{"compound": "AuLa₂", "space_group": "R3̄m", "method": "HSEsol", "calculated VBM–CBM gap [eV]": 0.00}
{"compound": "GaLuNi", "space_group": "P6̄m2", "method": "r2SCAN meta-GGA", "calculated VBM–CBM gap [eV]": 0.00}
{"compound": "Se₃Te₂Zn₅", "space_group": "R3m", "method": "HSE06 hybrid DFT", "calculated VBM–CBM gap [eV]": 1.47}
{"compound": "Co₉MoV₂", "space_group": "P3̄m1", "method": "PBEsol+SOC", "calculated VBM–CBM gap [eV]": 0.00}
{"compound": "Cd₂HgSe₄Zn", "space_group": "R3m", "method": "r2SCANh", "calculated VBM–CBM gap [eV]": 1.02}
{"compound": "MgAl2Te4", "space_group": "P-42m", "method": "DFT (PBEsol)", "calculated VBM–CBM gap [eV]": 1.51}
{"compound": "AlPdRhZn", "space_group": "P4mm", "system": "in the RhPdZnGa lattice", "method": "r2SCAN+D3(BJ)-ATM", "calculated VBM–CBM gap [eV]": 0.00}
{"compound": "RuO4", "space_group": "C2/c", "system": "at 6 GPa", "method": "DD-PBE0", "calculated VBM–CBM gap [eV]": 4.35}
{"compound": "O₆Os₂Sr", "space_group": "P3̄1m", "method": "HSE06 hybrid DFT", "calculated VBM–CBM gap [eV]": 0.22}
{"compound": "MgI₂ (magnesium diiodide)", "space_group": "R3̄m", "method": "DSH", "calculated VBM–CBM gap [eV]": 5.35}
{"compound": "scheelite-type ScVO4", "space_group": "I41/a", "system": "+1% biaxial strain in the (110) plane", "method": "DFT (PBEsol)", "calculated VBM–CBM gap [eV]": 2.31, "expt.": "unstrained ScVO4 (I41/amd): optical gap = 3.49 eV (77 K, lowest band of the luminescence excitation spectrum)"}
{"compound": "C₄TaV₃", "space_group": "Pm3̄m", "method": "r2SCAN-L", "calculated VBM–CBM gap [eV]": 0.00}
{"compound": "AlB2-type zirconium boride", "system": "shear strain of +3% between the [0001] and [11̄00] directions", "method": "HISS", "calculated VBM–CBM gap [eV]": 0.00}
{"compound": "Au₄BrClK₆", "space_group": "I4/mmm", "method": "HSE06 hybrid DFT", "calculated VBM–CBM gap [eV]": 0.58}
{"compound": "chalcopyrite copper gallium disulfide", "space_group": "I4̄2d", "system": "-0.75% isotropic strain within the (001) plane", "method": "evGW0@PBEsol", "calculated VBM–CBM gap [eV]": 1.92, "expt.": "unstrained CuGaS2 (chalcopyrite, I-42d): band gap = 2.38 eV (298 K)"}
{"compound": "AsCdInS", "space_group": "R3m", "method": "r2SCAN0", "calculated VBM–CBM gap [eV]": 1.87}
{"compound": "CaSSeY", "space_group": "R3m", "method": "r2SCAN meta-GGA", "calculated VBM–CBM gap [eV]": 0.00}
{"compound": "K₃Na₄RbS₄", "space_group": "I4mm", "method": "r2SCAN+D4", "calculated VBM–CBM gap [eV]": 3.06}
{"compound": "AlBN2", "space_group": "P3m1", "system": "+1% biaxial strain in the (0001) plane", "method": "HSEsol", "calculated VBM–CBM gap [eV]": 5.58}
{"compound": "Ag₂GeMgSe₄", "space_group": "I4̄", "method": "B1WC", "calculated VBM–CBM gap [eV]": 1.52}
{"compound": "As₄Ga₅N", "space_group": "Imm2", "method": "HSE06 hybrid DFT", "calculated VBM–CBM gap [eV]": 0.00}
{"compound": "tetragonal silicon(IV) sulfide", "space_group": "I4̄2d", "system": "+0.8% isotropic strain within the (100) plane", "method": "GLLB-SC", "calculated VBM–CBM gap [eV]": 5.39}
{"compound": "Bi3ScSe3Te3", "space_group": "R3m", "method": "HSE06+D3(BJ)", "calculated VBM–CBM gap [eV]": 1.21}
{"compound": "SSe₃SnTa", "space_group": "P3m1", "method": "r2SCAN+rVV10", "calculated VBM–CBM gap [eV]": 0.00}